Calculated properties

[DFT-r2SCAN] Sc₄N₂S₃ (space group C2/c, monoclinic): formation energy = -2.05 eV/atom
[DFT-r2SCAN] Al₂GeVO₆ (space group R-3, rhombohedral): formation energy = -2.62 eV/atom
[DFT-PBE] Zr2BS (space group P63/mmc): formation energy = -1.24 eV/atom
[r²SCAN+rVV10] KVN₂ (space group P4/nmm, tetragonal): formation energy = -0.95 eV/atom
[DFT-r2SCAN] SrPbTi₂O₆ (space group R3m, rhombohedral): formation energy = -2.99 eV/atom
[r²SCAN+U] CoO (space group F-43m, cubic): formation energy = -1.23 eV/atom; vs measured: CoO (Fm-3m): formation enthalpy -57.5 kcal/mol (291 K)
[r²SCAN+rVV10] KCaAs (space group F-43m, cubic): formation energy = -0.87 eV/atom
[DFT-r2SCAN] BaCa(CO3)2 (space group R-3c): formation energy = -2.43 eV/atom
[r²SCAN+U] Ni₃TeO₆ (space group C2, monoclinic): formation energy = -1.20 eV/atom; vs measured: Ni3TeO6 (R3): formation enthalpy -1265 kJ/mol, or -1.311 eV/atom (powder, 298 K, transpiration vapour pressure)
[r²SCAN+rVV10] TaNiB (space group Cmcm, orthorhombic): formation energy = -0.65 eV/atom
[r²SCAN+U+rVV10] MnNbCl₆ (space group P2/m, monoclinic): formation energy = -1.52 eV/atom
[DFT-r2SCAN] Eu₂ZnH₄Br₂ (space group C2/c, monoclinic): formation energy = -1.01 eV/atom
[DFT-r2SCAN] BaRh₂SbAs (space group I4mm, tetragonal): formation energy = -0.86 eV/atom
[DFT-r2SCAN] Th₂H₂Se (space group P-3m1, trigonal): formation energy = -0.98 eV/atom
[DFT-r2SCAN] NaAsTeO6 (space group P312): formation energy = -1.38 eV/atom
[r²SCAN+rVV10] PbMnO₃ (space group Pm-3m, cubic): formation energy = -1.71 eV/atom
[DFT-PBE] OsCu3Al4 (space group Im-3m): formation energy = -0.26 eV/atom
[DFT-r2SCAN] Cs2Au2ZnAs2 (space group C2/m): formation energy = -0.53 eV/atom
[r²SCAN+rVV10] Li₂TaNbSe₄ (space group P-6m2, hexagonal): formation energy = -1.17 eV/atom
[DFT-r2SCAN] KAu₂Bi (space group P6₃/mmc, hexagonal): formation energy = -0.19 eV/atom
[r²SCAN+rVV10] CaSb2O4 (space group I4/mmm): formation energy = -2.03 eV/atom
[DFT-PBE] Pb₃SF₄ (space group R-3m, rhombohedral): formation energy = -1.89 eV/atom
[r²SCAN+rVV10] BaSrHg2O4 (space group P-3m1): formation energy = -1.82 eV/atom
[DFT-PBE] YScSeS (space group P6₃mc, hexagonal): formation energy = -1.86 eV/atom